KLaHfTiO6 [F-43m], at 3 GPa; r2SCAN (remark: doubtful); hole mass (harmonic mean over directions) 1.296 m_e
FeSi [Fm-3m]; PBE (remark: not the ground state); net moment 0.69 μB/atom; vs lab value: FeSi (phase not stated): saturation moment per atom = 0.1 μB (5 K, disordered alloy, per Fe atom, magnetisation measurements)
GaIn$_{7}$N$_{8}$ [P3m1]; LAK; mean electron mass 0.06 m_e
PbSi [F-43m]; r2SCAN; density of states within about 0.2 eV of the Fermi level 0.079 states/eV per atom
CdZnSn [P-6m2], at 8 GPa; LDA; volume 18.8 Å³/atom
α-Ta$_{2}$C; PW91; energy of formation -0.64 eV/atom; vs lab value: formation enthalpy = -197.5 kJ/mol (298 K)
ZnSn$_{2}$CaSe$_{4}$ [P4mm], at a pressure of 2 GPa; HSE06; calculated band gap 0.00 eV
Bi2Te3-type In$_{2}$Te$_{3}$; PBE+D3(BJ); density 6.790 g/cm³; mean distance to the nearest neighbour 2.952 Å; lattice constant a 4.287 Å; lattice constant c 28.24 Å; mean distance from the In site to its 6 nearest neighbours 3.018 Å; vs lab value: a = 4.27, c = 29.65 Å (tetradymite type, high-pressure phase); In2Te3 (β, F-43m): density = 5.73 g/cm³ (300 K)
Al$_{5}$InN$_{6}$ [R32]; PBE; energy of formation -0.96 eV/atom
PtSi [P2$_{1}$3]; PBE; density of states within about 0.2 eV of the Fermi level 0.239 states/eV per atom
InMo$_{3}$Se$_{3}$ [P6$_{3}$/m], (0001) plane strained biaxially by -3%, remaining dimensions unchanged; PBE; calculated band gap 0.00 eV; vs lab value: unstrained InMo3Se3 (P63/m): band gap = 0 eV (a metal, no gap)
Ir$_{2}$RuWO$_{8}$ [Cmmm]; r2SCAN; volume 10.9 Å³/atom
SnNiCu$_{2}$ [Pmmn], (001) plane strained biaxially by +3%; PBEsol; lattice constant a 4.401 Å; lattice constant b 5.389 Å; lattice constant c 4.591 Å; density 9.289 g/cm³; mean distance to the nearest neighbour 2.600 Å; shortest distance from Ni to its first shell of neighbours 2.584 Å
ScSbSeTe$_{2}$, atomically thin sheet; MACE-MPA-0 (machine-learned potential); lowest optical phonon at the zone centre (negative if imaginary) 49.47 cm⁻¹
ZnMg$_{3}$Se$_{4}$ [P4/mmm]; revPBE; hole mass (harmonic mean over directions) 0.441 m_e
NiTa$_{4}$P [P4/mcc]; PBE; lattice constant a 6.156 Å; lattice constant c 4.958 Å
Pb$_{3}$BiK$_{2}$ [R$\bar{3}$m]; revPBE; calculated band gap 0.00 eV
ZrCaO$_{2}$I$_{2}$ [P4mm], at a pressure of 2 GPa; PBE+D3(BJ); volume 20.9 Å³/atom
hexagonal CsMgCl3 [P63/mmc], -4.5% biaxial strain in the (0001) plane; PBE; lowest optical phonon at the zone centre (negative if imaginary) 34.67 cm⁻¹
LiRuZn2 [Fm-3m], on the lattice of ScRuZn2; PBE (remark: doubtful); density of states within about 0.2 eV of the Fermi level 0.554 states/eV per atom
TiO$_{2}$-B, (001) plane strained biaxially by +0.8%; PBE; volume 12.3 Å³/atom; vs lab value: unstrained TiO2 (P42/mnm): volume = 10.39 Å³/atom (300 K, diffraction)
Li$_{6}$TeO$_{6}$ [R$\bar{3}$]; HSE06@PBE; calculated band gap 4.92 eV
Sr$_{3}$As$_{4}$ [Fdd2]; WC; mean electron mass 0.33 m_e
Al$_{4}$NiCoRu$_{2}$ [Cmmm], (001) plane strained biaxially by -3%, remaining dimensions unchanged; MACE-MPA-0 (machine-learned potential); energy relative to the unstrained cell 34.12 meV/atom; mean in-plane stress, positive in tension -15.51 GPa